We ran GGA-PBEsol on WCo8 [I4/mmm] and found that its softest optical mode frequency at q = 0 (negative if unstable) is 138.7 cm⁻¹.
We ran GGA-PBEsol on Ga$_{5}$PAsSb$_{3}$ [No. 160] (under uniaxial strain of +1.5% in the [11$\bar{2}$0] direction, other dimensions fixed) (remark: without LO-TO splitting) and found that its highest optical phonon frequency at Γ is 334 cm⁻¹.
We ran r²SCAN on RuLiF$_{6}$ [No. 149] (biaxial ε$_{∥}$ = -1.2%, (0001) plane) (remark: without LO-TO splitting) and found that its highest optical phonon frequency at Γ is 658 cm⁻¹.
When K2Li2SeTe [P4mm] (+2.4% uniaxial strain along [110], other dimensions held) is calculated with HISS (remark: without LO-TO splitting), the highest optical phonon frequency at Γ is 347 cm⁻¹.
We ran PET-OMAD-S (machine-learned potential) on Y2SbTe [P4/mmm] (on the lattice of In2SbTe) and found that its softest optical mode frequency at q = 0 (negative if unstable) is 51.59 cm⁻¹.
We ran revTPSS on Pt$_{3}$KCsSe$_{4}$ [No. 42] and found that its computed E$_{g}$ is 1.28 eV.
We ran r²SCAN on SnPb$_{5}$S$_{5}$Te [No. 156] and found that its E$_{f}$ is -0.55 eV atom⁻¹.
We ran HSE on zinc germanium arsenide (ZnGeAs$_{2}$) [No. 160] and found that its volume per atom is 23.0 A^3/atom. In the lab, ZnGeAs2 (I-42d) shows a volume of 22.40 Å³/atom (diffraction).
We ran r²SCAN on NbP2 [C2/m] (+1% biaxial strain in the (001) plane) and found that its maximum first-shell bond length around phosphorus is 2.936 Å and its out-of-plane strain normal to (001) is -0.656 %.
We ran HSE on La$_{3}$Sb$_{2}$Te [No. 164] and found that its E$_{f}$ is -1.66 eV atom⁻¹.
When SrLiNaSiO$_{4}$ [No. 82] is calculated with r²SCAN+D4, the static k value is 9.2.
When In$_{2}$S$_{2}$Se [No. 44] is calculated with HSE, the computed direct band gap is 1.296 eV and the reciprocal of the direction-averaged inverse hole effective mass is 0.978 m_e.
When Ag2InAlS2Se2 [P1] is calculated with optPBE-vdW, the E$_{f}$ is -0.62 eV atom⁻¹.
When zinc telluride (ZnTe) [No. 164] is calculated with rev-vdW-DF2, the computed E$_{g}$ is 0.73 eV. When ZnTe (phase not stated) is measured, the band gap is 2.26 eV (300 K, direct; zincblende and wurtzite not distinguished).
When Sn$_{2}$Hf [No. 63] (biaxial ε$_{∥}$ = -1.5%, (001) plane) is calculated with GGA-PBEsol, the volume per atom is 21.8 A^3/atom.
We ran LDA on ordered Mg$_{0.25}$Hg$_{0.75}$Se [No. 215] and found that its modulus of rigidity (Hill average) is 14.38 GPa, its Hill Young's modulus E$_{H}$ is 39.70 GPa, its single-crystal elastic constant C11 is 65.92 GPa, its single-crystal elastic constant C12 is 50.31 GPa, its single-crystal elastic constant C44 is 21.62 GPa and its Hill-averaged Poisson ratio is 0.381.
We ran HISS+SOC on Nb$_{2}$Mg$_{2}$S$_{7}$ [No. 12] and found that its computed direct band gap is 1.935 eV and its reciprocal of the direction-averaged inverse hole effective mass is 0.985 m_e.
When Zn$_{3}$BeO$_{4}$ [No. 121] (P = 7.5 GPa) is calculated with r²SCAN (remark: without LO-TO splitting), the highest optical phonon frequency at Γ is 727 cm⁻¹.
When ordered Sc$_{0.5}$Al$_{0.5}$N [No. 26] (-0.75% strain applied along the [010] axis) is calculated with HSE06+BSE, the BSE refractive index at 589 nm is 2.488.
We ran HSE06+D3(BJ) on Al$_{2}$P$_{2}$Se$_{5}$S [No. 8] and found that its enthalpy of mixing ΔH$_{mix}$ from the C2/m end members AlPSe$_{3}$ and AlPS$_{3}$ is 33.84 meV/atom.
When GeBi$_{2}$Se$_{4}$ [No. 166] (P = 0.5 GPa) is calculated with GFN1-xTB (tight binding) (remark: without LO-TO splitting), the highest optical phonon frequency at Γ is 213 cm⁻¹.
When Ba3P2O2Se6 [P-3m1] (+1.5% biaxial strain in the (0001) plane, other dimensions held) is calculated with DD-RSH-CAM+SOC, the computed direct band gap is 2.696 eV.
We ran rev-vdW-DF2 on Zr$_{2}$Hf [No. 191] (-1.5% equibiaxial strain in (0001), other strain components zero) and found that its mean density of states in a window of roughly ±0.2 eV centred on E$_{F}$ is 0.729 states/eV per atom, its Fermi-surface average of v$_{F}$ is 4.099 10⁵ m/s, its strain energy per atom is 8.296 meV/atom and its mean in-plane stress σ$_{∥}$ (positive = tensile) is -4.165 GPa.
We ran r²SCAN on NbZrAs [No. 139] (biaxial ε$_{∥}$ = +1.6%, (001) plane) and found that its mean density of states in a window of roughly ±0.2 eV centred on E$_{F}$ is 0.492 states/eV per atom, its strain energy per atom is 8.777 meV/atom and its mean in-plane stress σ$_{∥}$ (positive = tensile) is 4.584 GPa.
When GaCuPdIr [No. 216] is calculated with optB88-vdW, the volume per atom is 14.0 A^3/atom.
When Cu$_{4}$Cr [No. 12] is calculated with vdW-DF3-opt1, the mean density of states in a window of roughly ±0.4 eV centred on E$_{F}$ is 0.656 states/eV per atom.
We ran GGA-PBEsol on MgBa$_{2}$B$_{2}$O$_{6}$ [No. 12] and found that its E$_{f}$ is -2.85 eV atom⁻¹.
When PtNi5 [P-6m2] is calculated with r²SCAN, the volume per atom is 11.7 A^3/atom.
When Pd4Ni [Immm] is calculated with GGA-PBEsol, the volume per atom is 13.9 A^3/atom.
When 10H-ZnS [P63mc] (-0.8% biaxial strain in the (0001) plane) is calculated with HSEsol, the computed E$_{g}$ is 3.27 eV. As measured, unstrained ZnS (zincblende, F-43m) has a band gap of 3.66 eV (300 K, direct).
We ran r²SCAN on NbBiCa$_{2}$O$_{6}$ [No. 148] and found that its volume per atom is 14.1 A^3/atom.
When IBr [P21/c] (at 4 GPa) is calculated with LDA, the volume per atom is 28.3 A^3/atom.